Calculated properties

We ran r2SCAN, intrinsic part, bands filled at 300 K on ThYSb2Te2 (P4mm) and found that its spin Hall conductivity in r2SCAN is -226 ħ/e S/cm and its spin Hall conductivity in r2SCAN with the spin along its own flow is 301 ħ/e S/cm. In experiments on MgO (Fm-3m), the volume is 9.28 Å³/atom (77 K, diffraction). When CsCl-type MgO is calculated with HSE06 hybrid DFT, the volume is 9 Å³/atom. We ran r2SCAN meta-GGA on SnAu3Li2 (P-3m1) and found that its net magnetic moment is 0.0 μB/atom. We ran r2SCAN+rVV10 on Ga2GeI2 (P3m1) and found that its net magnetic moment is 0.0 μB/atom. We ran r2SCAN meta-GGA on pyrostilpnite Ag3SbS3 and found that its mean mass of the heavier carrier is 1.39 mₑ and its ratio of the heavier carrier's mean mass to the lighter one's is 2.27. We ran r2SCAN meta-GGA on Li4GeO4 (Cmcm) and found that its net magnetic moment is 0.0 μB/atom. When TiHf2Sb (I-42m) is calculated with r2SCAN, from the Fermi surface, the mean plasma frequency is 1.48 eV. We ran r2SCAN meta-GGA on Pt2SeBr2 (I-4m2) and found that its density is 8.23 g/cm³. We ran r2SCAN+rVV10 on NbI2Cl3 (C2221) and found that its volume is 30 Å³/atom. We ran an independent-particle absorption spectrum (r2SCAN+rVV10, shifted to HSE06's gap) on LaOBr3 (Cmc2_1) and found that its birefringence at 589 nm is 0.713, its refractive index at 589 nm is 2.16 and its calculated height of the onset of absorption above the band gap is 0.70 eV. We ran r2SCAN meta-GGA on RbSb(CO3)F2 (P1) and found that its calculated band gap is 4.7 eV. When Sr2Rh2Ir3B4 (Fmmm) is calculated with isotropic Eliashberg theory in r2SCAN, the superconducting temperature by isotropic Eliashberg theory is 0.0 K. We ran a symmetry test for piezoelectricity on tetragonal TaO5P and found that its largest harvesting figure e31,f²/ε is 0.0 GPa, its hydrostatic piezoelectric coefficient is 0.0 pC/N, its largest piezoelectric shear coefficient is 0.0 pC/N and its largest coupling of a shear thickness vibration is 0.0 %. We ran r2SCAN meta-GGA on Mo2WTe2O15 (Cc) and found that its formation energy is -1.6 eV/atom. When HfTiSi (P4/nmm) is calculated with r2SCAN meta-GGA, the volume is 17 Å³/atom. When Cr2Se2IBr (Pmmm) is calculated with r2SCAN+rVV10, the net magnetic moment is 1.0 μB/atom.